Simulation summary

| Compound | Symmetry | Case | Functional | Remark | Result | observed |
|---|---|---|---|---|---|---|
| Pt$_2$Ge$_3$ | #164 | keeping the Ni$_2$Ge$_3$ lattice | PBEsol | - | density of electronic states g(E) within roughly 0.2 eV on either side of the Fermi level 0.442 states/eV per atom | - |
| Na$_4$AgF$_3$Br$_2$ | #71 | ε = +2% along [010], all other strain components zero | r2SCAN | - | theoretical energy band gap 2.16 eV | - |
| lead difluoride | #225 | fluorite (C1) input geometry | PET-MAD-S 1.6 (machine-learned potential) | - | V/N 17.4 A^3/atom | volume = 17.38 Å³/atom (diffraction) |
| Sr$_6$V$_5$O$_{15}$ | #1 | - | r2SCAN | - | highest spin moment of any atom 1.480 Bohr magnetons | - |
| mercuric telluride | #216 | - | LDA | without LO-TO splitting | highest optical phonon frequency at Γ 119 cm^-1 | HgTe (zinc blende, F-43m): highest zone-centre phonon = 116 cm⁻¹ (film, 1.5 K, resonant Raman scattering) |
| Na$_4$SiGeO$_6$ | #8 | - | PBEsol+D3(BJ)-ATM | - | V/N 13.0 A^3/atom | - |
| 4H-elemental silver | - | - | PET-OMat-S (machine-learned potential) | - | arithmetic mean of the Voigt and Reuss shear moduli 25.60 GPa; E$_{Hill}$ 70.00 GPa; C11 123.3 GPa; C12 75.32 GPa; C13 64.89 GPa; C33 135.0 GPa | Ag (Fm-3m): Young's modulus = 81 GPa; Ag (fcc, Fm-3m): shear modulus = 30.3 GPa |
| ZrNbO4 | P4/mmm | +1.6% uniaxial strain along [001] | PBE | - | V/N 10.9 A^3/atom | - |